DFT results

r²SCAN+rVV10 predicts that tausonite (strontium titanate) ((001) plane strained biaxially by +4.5%) (remark: without LO-TO splitting) has a top optical phonon of 552 cm⁻¹. Measurements on unstrained SrTiO3 (cubic perovskite, Pm-3m) find a highest zone-centre phonon of 546 cm⁻¹ (earlier experimental reports).

DFT-LDA predicts that SnPbP₂ in R3m, #160 ((0001) plane strained biaxially by +1.5%) has a volume of 30 Å³ per atom.

PET-OMat-S+D3(BJ) (machine-learned potential) gives 2H-gallium arsenide (remark: without LO-TO splitting) a top optical phonon of 263 cm⁻¹. As measured, GaAs (P63mc) has a highest zone-centre phonon of 267 cm⁻¹ (nanostructure, Raman scattering at room temperature).

DFT (PBE) gives ZnO in P42/mnm (-1% uniaxial strain along [001]) (remark: doubtful) a mean electronic relative permittivity of 5.205 and a long-wavelength refractive index (mean over directions) of 2.281. Measurements on unstrained ZnO (P63mc) find a refractive index of 2.01 (at 633 nm). Measurements on unstrained ZnO (wurtzite, P63mc) find an electronic permittivity of 3.75.